At the hybrid DFT (HSE06) level, LaPtBN(100) [No. 129] (9.5 Å thin film) shows a calculated energy gap of 0.00 eV. Experimentally, bulk LaPtBN (P4/nmm) has a band gap of 0 eV (a metal, no gap). At the vdW-DF3-opt2 level, Ti5In4Ga(110) [No. 123] (8.3 Å thin film) shows a calculated energy gap of 0.00 eV. According to DD-RSH-CAM, PbHfO3 [No. 46] has a calculated energy gap of 3.94 eV. When PbHfO3 (perovskite, Pbam) is measured, the band gap is 3.4 eV (optical measurement). At the DFT (r2SCAN) level, Mg2ZnCoF8 [No. 2] shows a calculated energy gap of 1.95 eV. According to hybrid DFT (HSE06), Hf2IrSi2(100) [No. 127] (9.3 Å thin film) has a calculated energy gap of 0.00 eV. At the HISS level, MgLa2HfO6(11-20) [No. 148] (8.6 Å thin film) shows a calculated energy gap of 5.64 eV. According to hybrid DFT (HSE06), Co4ZnGa3 [No. 123] has a calculated energy gap of 0.00 eV. According to hybrid DFT (HSE06), TiAuZnAl [No. 10] has a calculated energy gap of 0.00 eV. At the hybrid DFT (HSE06) level, Ti4InC2P(11-20) [No. 187] (6.2 Å thin film) shows a calculated energy gap of 0.00 eV. At the hybrid DFT (HSE06) level, MgLa3Al2(10-10) [No. 164] (9.3 Å thin film) shows a calculated energy gap of 0.00 eV. According to HSE12, Sc3Au2Cu(101) [No. 123] (12.6 Å thin film) has a calculated energy gap of 0.00 eV. According to r2SCAN+rVV10, Ge2TeSe [No. 123] has a calculated energy gap of 0.00 eV. According to vdW-DF-cx, ScHfIrCu [No. 216] has a calculated energy gap of 0.00 eV. At the rVV10 level, HfSbSe4 [No. 12] shows a calculated energy gap of 0.00 eV. At the hybrid DFT (HSE06) level, the (100) surface of RhPt2Zn [I4/mmm] (3.8 Å film) shows a calculated energy gap of 0.00 eV. According to hybrid DFT (HSE06), SrCrMn2F8(100) [No. 65] (10.5 Å thin film) (remark: not the ground state) has a calculated energy gap of 2.43 eV. At the HSE12s level, the (110) surface of HfPd2Au [P4/mmm] (4.8 Å film) shows a calculated energy gap of 0.00 eV. According to PBEsol+D3, an atomically thin sheet of InGaSe2 [No. 156] (3-layer) has a calculated energy gap of 0.83 eV. According to hybrid DFT (HSE06), MgCd2SSe2(001) [No. 71] (11.7 Å thin film) has a calculated energy gap of 1.09 eV. According to HSE12s, a sheet of Sb2S3 [P-1] (1 layer) has a calculated energy gap of 3.12 eV. When bulk Sb2S3 (Pnma) is measured, the band gap is 1.62 eV. At the PBEsol+DMFT level, Hf2TiNi2 [No. 71] shows a calculated energy gap of 0.00 eV. At the hybrid DFT (HSE06) level, TiZn3 [No. 194] shows a calculated energy gap of 0.00 eV. According to vdW-DF2, Sc5Ir4In [P4/mmm] has a calculated energy gap of 0.00 eV. At the r2SCAN+rVV10 level, TiMo2Al(110) [No. 216] (8.8 Å thin film) shows a calculated energy gap of 0.00 eV. According to hybrid DFT (HSE06), the (110) surface of CaPtAs [Pmc21] (7.8 Å film) has a calculated energy gap of 0.44 eV. When bulk CaPtAs (I41md) is measured, the band gap is 0 eV (a metal, no gap). At the mTASK level, a (001) thin film of ScZrBi (thickness: approx. 8 Å, indexing: ordered cell) shows a calculated energy gap of 0.00 eV. At the hybrid DFT (HSE06) level, BaH2TeO2F4(100) [No. 31] (16.4 Å thin film) shows a calculated energy gap of 6.38 eV. Measurements on bulk BaH2TeO2F4 (Pmn21) find an optical gap of 5.9 eV. At the hybrid DFT (HSE06) level, In2Au2Sn(010) [No. 11] (7.1 Å thin film) shows a calculated energy gap of 0.00 eV. According to HSE12s, La2PdN2 [No. 139] has a calculated energy gap of 0.67 eV. According to PBEsol+DMFT, the (001) surface of TiMnO4 [P2/c] (7.3 Å film) (remark: not the ground state) has a calculated energy gap of 1.39 eV. At the hybrid DFT (HSE06) level, Zn2SeTe [No. 156] shows a calculated energy gap of 1.48 eV. Experimentally, ZnSe0.5Te0.5 (alloy, F-43m) has a band gap of 2.12 eV. At the HISS level, In3PSb2(11-20) [No. 164] (8.0 Å thin film) shows a calculated energy gap of 0.00 eV.